Calculated properties

Within PBE+D3(BJ), ScNbCl8 [P2] is found to have a cell parameter a of 6.113 angstrom, a lattice constant b of 7.273 angstrom, a cell parameter along the c axis of 6.231 angstrom, a theoretical density of 2.644 g/cc, an average nearest-neighbour interatomic distance of 2.346 angstrom and an angle β between the conventional lattice vectors a and c of 107.2 degrees.

Within PBE, Ta2Mo3Co3 [Amm2] (at 9 GPa) is found to have a cell parameter a of 4.329 angstrom, a lattice constant b of 5.156 angstrom, a cell parameter along the c axis of 10.01 angstrom, a theoretical density of 12.28 g/cc, an average nearest-neighbour interatomic distance of 2.554 angstrom and a min. Ta–1NN distance of 2.545 angstrom.

Within PBE, Ti4NiCu3Al4 [Pm] (+1.5% biaxial strain in the (001) plane) is found to have a cell parameter a of 5.049 angstrom, a lattice constant b of 8.188 angstrom, a cell parameter along the c axis of 4.962 angstrom, a theoretical density of 5.085 g/cc, an average nearest-neighbour interatomic distance of 2.567 angstrom and a min. Cu–1NN distance of 2.412 angstrom.

α-BiB3O6 [#5] was studied in PBE, where its cell parameter a equals 6.885 angstrom, its cell parameter along the c axis equals 6.697 angstrom, its theoretical density equals 4.513 g/cc, its average nearest-neighbour interatomic distance equals 1.457 angstrom, its angle β between the conventional lattice vectors a and c equals 105.1 degrees and its min. B–1NN distance equals 1.345 angstrom. As measured, it has a = 7.12, b = 4.995, c = 6.508 Å (four-circle X-ray diffraction, on the paper's own axes) and a density of 5.033 g/cm³ (α, single crystal).

Within PBEsol, ordered CdSe0.5Te0.5 [#160] (-3% biaxial strain in the (0001) plane) is found to have a cell parameter a of 4.317 angstrom, a cell parameter along the c axis of 22.38 angstrom, a theoretical density of 5.948 g/cc, an average nearest-neighbour interatomic distance of 2.658 angstrom, a min. Te–1NN distance of 2.750 angstrom and a longest Te–X distance (X = first-shell neighbor) of 2.796 angstrom.

Tl [#229] was studied in PBEsol, where its cell parameter a equals 3.851 angstrom, its theoretical density equals 11.88 g/cc and its average nearest-neighbour interatomic distance equals 3.335 angstrom. As measured, it has a = 3.87 Å (A2, phase stable above 230 C) and a density of 11.75 g/cm³ (β, bcc, high-temperature phase, actual measurement temperature unclear).

Within r2SCAN, Pb3HfTi2O9 [Cmmm] (at 2 GPa) is found to have a cell parameter a of 5.635 angstrom, a lattice constant b of 16.89 angstrom, a cell parameter along the c axis of 4.006 angstrom, a theoretical density of 9.054 g/cc, an average nearest-neighbour interatomic distance of 2.094 angstrom and a min. Ti–1NN distance of 1.911 angstrom.

ordered GaTe0.5S0.5 [#69] (at 1.5 GPa) was studied in r2SCAN, where its cell parameter a equals 6.400 angstrom, its lattice constant b equals 10.88 angstrom, its cell parameter along the c axis equals 11.18 angstrom, its theoretical density equals 5.105 g/cc, its average nearest-neighbour interatomic distance equals 2.604 angstrom and its min. S–1NN distance equals 2.295 angstrom.

Within PBEsol, Ta5NbN6 [#174] (+1.2% uniaxial strain along [11-20]) is found to have a cell parameter a of 5.185 angstrom, a cell parameter along the c axis of 5.784 angstrom, a theoretical density of 13.23 g/cc, an average nearest-neighbour interatomic distance of 2.079 angstrom, a min. N–1NN distance of 2.038 angstrom and a longest N–X distance (X = first-shell neighbor) of 2.172 angstrom.

Within PBE, MnCoSb2As2 [Pm] (at 4 GPa) is found to have a cell parameter a of 5.518 angstrom, a lattice constant b of 3.069 angstrom, a cell parameter along the c axis of 6.222 angstrom, a theoretical density of 7.993 g/cc, an average nearest-neighbour interatomic distance of 2.425 angstrom and a min. Mn–1NN distance of 2.381 angstrom.

Within PBE, ordered Hf0.5Zr0.5O2 [#7] (+1.5% biaxial strain in the (010) plane) is found to have a cell parameter a of 5.152 angstrom, a lattice constant b of 5.242 angstrom, a cell parameter along the c axis of 5.181 angstrom, a theoretical density of 7.921 g/cc, an average nearest-neighbour interatomic distance of 2.086 angstrom and a min. Zr–1NN distance of 2.067 angstrom.

Within PBE, Nb10FeSn7 [P-31m] is found to have a cell parameter a of 8.424 angstrom and a cell parameter along the c axis of 5.635 angstrom.

Within r2SCAN, In5N2P3 [#8] (-3% biaxial strain in the (11-20) plane) is found to have a cell parameter a of 6.572 angstrom, a lattice constant b of 4.016 angstrom, a cell parameter along the c axis of 15.86 angstrom, a theoretical density of 5.569 g/cc, an average nearest-neighbour interatomic distance of 2.291 angstrom and a min. P–1NN distance of 2.448 angstrom.

Within PBEsol, ordered Ba0.5Ca0.5Sb2 [#6] (-2% biaxial strain in the (100) plane) is found to have a cell parameter a of 4.838 angstrom, a lattice constant b of 4.232 angstrom, a cell parameter along the c axis of 9.082 angstrom, a theoretical density of 6.085 g/cc, an average nearest-neighbour interatomic distance of 3.071 angstrom and a min. Sb–1NN distance of 2.920 angstrom.

ordered Sr0.5Ca0.5RuO3 [#38] was studied in PBEsol, where its cell parameter a equals 7.300 angstrom, its lattice constant b equals 3.175 angstrom, its cell parameter along the c axis equals 9.785 angstrom, its theoretical density equals 6.237 g/cc and its average nearest-neighbour interatomic distance equals 2.063 angstrom.

Sc2Zn2CP2 [#187] (-2.4% biaxial strain in the (0001) plane) was studied in PBE, where its cell parameter a equals 3.718 angstrom, its cell parameter along the c axis equals 9.634 angstrom, its theoretical density equals 4.242 g/cc, its average nearest-neighbour interatomic distance equals 2.244 angstrom, its min. Sc–1NN distance equals 2.147 angstrom and its longest Sc–X distance (X = first-shell neighbor) equals 2.823 angstrom.

orthorhombic tridymite (SiO2) [#20] was studied in PBE, where its cell parameter a equals 5.052 angstrom, its lattice constant b equals 8.920 angstrom, its cell parameter along the c axis equals 8.396 angstrom, its theoretical density equals 2.109 g/cc and its average nearest-neighbour interatomic distance equals 1.620 angstrom. In the lab, SiO2 (C2221) shows a = 5.034, b = 8.755, c = 8.212 Å (diffraction, on the paper's own axes) and a density of 2.26 g/cm³ (α-tridymite).

ordered VTa0.5Nb0.5O4 [#12] (-3% biaxial strain in the (100) plane) was studied in LDA, where its cell parameter a equals 9.626 angstrom, its lattice constant b equals 5.700 angstrom, its cell parameter along the c axis equals 4.504 angstrom, its theoretical density equals 6.771 g/cc, its average nearest-neighbour interatomic distance equals 1.937 angstrom and its min. O–1NN distance equals 1.923 angstrom.

Within PBE, Li2CoRhO4 [#12] (-0.5% biaxial strain in the (100) plane) is found to have a cell parameter a of 9.567 angstrom, a lattice constant b of 2.930 angstrom, a cell parameter along the c axis of 5.141 angstrom, a theoretical density of 5.611 g/cc, an average nearest-neighbour interatomic distance of 1.994 angstrom and a min. Li–1NN distance of 2.087 angstrom.

V3Cr3B8 [#25] was studied in PBE, where its cell parameter a equals 2.959 angstrom, its lattice constant b equals 2.979 angstrom and its cell parameter along the c axis equals 13.07 angstrom.

Ba2MnHgS4 [#123] (spins alternating (100) planes) was studied in PBE, where its cell parameter a equals 4.710 angstrom, its cell parameter along the c axis equals 10.79 angstrom, its theoretical density equals 4.568 g/cc and its average nearest-neighbour interatomic distance equals 2.574 angstrom.

Within r2SCAN, YIn2AlO6 [#146] (+1.6% uniaxial strain along [0001]) is found to have a cell parameter a of 5.367 angstrom, a cell parameter along the c axis of 14.61 angstrom, a theoretical density of 6.036 g/cc, an average nearest-neighbour interatomic distance of 2.012 angstrom, a min. In–1NN distance of 2.112 angstrom and a longest In–X distance (X = first-shell neighbor) of 2.311 angstrom.

Within PBEsol, alpha-RhBi2 is found to have a cell parameter a of 6.910 angstrom, a lattice constant b of 6.819 angstrom, a cell parameter along the c axis of 6.965 angstrom, a theoretical density of 11.88 g/cc, an average nearest-neighbour interatomic distance of 2.699 angstrom and an angle β between the conventional lattice vectors a and c of 117.5 degrees. In the lab, RhBi2 (P21/c) shows a = 6.924, b = 6.795, c = 6.959 Å (monoclinic alpha phase, single crystal, single-crystal X-ray diffraction, on the paper's own axes) and a density of 11.86 g/cm³ (arsenopyrite, 298 K).

GeTiO4 [#164] (+1.5% uniaxial strain along [11-20]) was studied in PBEsol, where its cell parameter a equals 5.731 angstrom, its cell parameter along the c axis equals 18.90 angstrom, its theoretical density equals 2.254 g/cc, its average nearest-neighbour interatomic distance equals 1.755 angstrom, its min. Ge–1NN distance equals 1.737 angstrom and its longest Ge–X distance (X = first-shell neighbor) equals 1.747 angstrom.